[r²SCAN+rVV10] r-Al₂Ti(001) surface, film 12.2 angstroms in thickness (remark: doubtful: it includes the strain energy of another functional's geometry): surface energy = 1.9 J/m²
[LDA] α-GeSe, 2D form, 1L nanosheet (remark: doubtful): cleavage energy = 0.4 J/m²
[PBE] NbSiC2 (R3m), (11-20) surface, 4.8 Å film: surface energy = 1.7 J/m²
[PBEsol] monoclinic KH2N (P21/m): electron effective mass = 0.44 electron masses
[PBE] rock-salt NZr: lattice constant a = 4.596 Å, density = 7.201 g/cm³, mean distance to the nearest neighbour = 2.298 Å, mean distance from N to its 6 nearest neighbours = 2.298 Å; vs experiment: a = 4.58 Å (NaCl type), density 7.349 g/cm³ (NaCl type, X-ray density)
[PBEsol] Cd2AsBr (P3m1), (11-20) surface, 6.7 Å film: ionization energy = 5.3 eV
[PBE] C15 Co₂Ta: density of states within about 0.4 eV of the Fermi level = 1.446 states/eV per atom, spin polarisation near the Fermi level = -13.48 %, largest spin moment on one atom = 0.362 μB
[revTPSS] MoAl5 (P6322), neutral Mo vacancy, 48-atom cell: density of states within about 0.4 eV of the Fermi level = 0.241 states/eV per atom
[LDA] chalcopyrite AgAlTe₂ (remark: doubtful: it includes the strain energy of another functional's geometry): formation energy = -0.3 eV per atom
[MACE-MPA-0 (machine-learned potential)] MnFePtNi9 (P4mm): bulk modulus = 202 GPa
[MACE-MPA-0 (machine-learned potential)] Br₄KSc (Cmmm, orthorhombic): volume = 38 Å³ per atom
[MACE-MPA-0 (machine-learned potential)] Ba₂O₁₂PbSnZr₄ (Amm2, orthorhombic): volume = 15 Å³ per atom
[PBE] In2Si2O7 (C2/m), (110) surface, 5.2 Å film: ionization energy = 7.2 eV
[PBE] δ-Ni₂Si(100) surface, film 5.0 angstroms in thickness: work function = 4.8 eV; vs experiment: Ni2Si (Pnma): work function 4.9 eV
[HSE06@PBE] In₂SSe (R3m, rhombohedral): computed band gap = 1.0 eV
[PBE+D3(BJ)] rhombohedral Sb2Se3 (R-3m), sheet, 3 layers: ionization energy = 5.1 eV; vs experiment: Sb2Se3 (orthorhombic, Pbnm setting, Pnma): ionisation energy 5.13 eV ((100) face, XPS valence band edge and secondary electron cut-off)
[SevenNet-0 (machine-learned potential)] HfSe₁₂Sn₃Zr₂, 2D form: energy of mixing from HfSnSe4 and ZrSnSe4 as such sheets = 0.130 meV/atom
[PBE] Cd5HgS6 (Cm), (010) surface, 18.9 Å film: ionization energy = 5.8 eV
[PBE] LaO₃Ti (I4/mcm, tetragonal): volume = 12 Å³ per atom; vs experiment: LaO3Ti (Pm-3m): volume 12.05 Å³/atom (diffraction)
[r2SCAN] rock-salt HRb (Fm3̄m, cubic), V_{H} (q = 0), 32-atom simulation cell: net spin moment of the cell = 1 μB, largest spin moment on one atom = 0.016 μB
[PET-OMat-S (machine-learned potential)] GeSiC (Imm2), (010) surface, 6.9 Å film: surface energy = 1.4 J/m²
[PBEsol] wurtzite AlN (P63mc): electron effective mass = 0.29 electron masses
[SevenNet-0+D3(BJ) (machine-learned potential)] GeO₆SnZn₂ (C2/m, monoclinic): volume = 12 Å³ per atom
[PBEsol] AlAs₃GaIn (P6₃mc, hexagonal): volume = 24 Å³ per atom
[PBE] stishovite (O₂Si), (100)-oriented surface, film 10.6 angstroms in thickness: electron affinity = 4.0 eV; vs experiment: O2Si (amorphous): electron affinity 0.9 eV (300 K, approximate)
[HSE06@PBE] zinc-blende AlP(110) surface, film 3.9 angstroms in thickness: computed smallest direct gap = 3.231 eV; vs experiment: bulk AlP (zincblende, F-43m): smallest direct gap 3.63 eV (at zone centre, extrapolated to 0 K)
[PBEsol0] As₂Ge₂Te₅ (P3̄m1, trigonal) (remark: doubtful: the k-points may have missed a band edge, or a crossing of bands): computed widest gap near the Fermi level = 1.148 eV, computed gap between filled and empty levels = 1.148 eV
[PBEsol] SnSi5Ge5C (Pm), neutral C-on-Ge antisite (site 1 of 5), 24-atom cell: mean outward shift of the defect site's first shell of neighbours = -0.277 Å, largest shift of a host atom = 0.436 Å
[AM05] AlGaN₂ (P3m1, trigonal), C_{N} (next to 3 Al and 1 Ga), 1/18 substitution (remark: doubtful: it includes the strain energy of another functional's geometry): substitution energy = 5.0 eV
[PBE] AsIn₃P₂ (I4̄m2, tetragonal): elastic constant C44 = 38.67 GPa, Poisson's ratio (Hill average) = 0.278, Vickers hardness (empirical estimate) = 4.459 GPa, longitudinal speed of sound in a polycrystal = 4.437 km/s, transverse speed of sound in a polycrystal = 2.459 km/s, elastic Debye temperature = 270.9 K
[PBEsol] InGa2P3 (Imm2), (010) surface, 11.8 Å film: ionization energy = 5.3 eV
[LDA] GeSiTi₂(010) surface (C2/m, monoclinic), film 3.6 angstroms in thickness: work function = 4.1 eV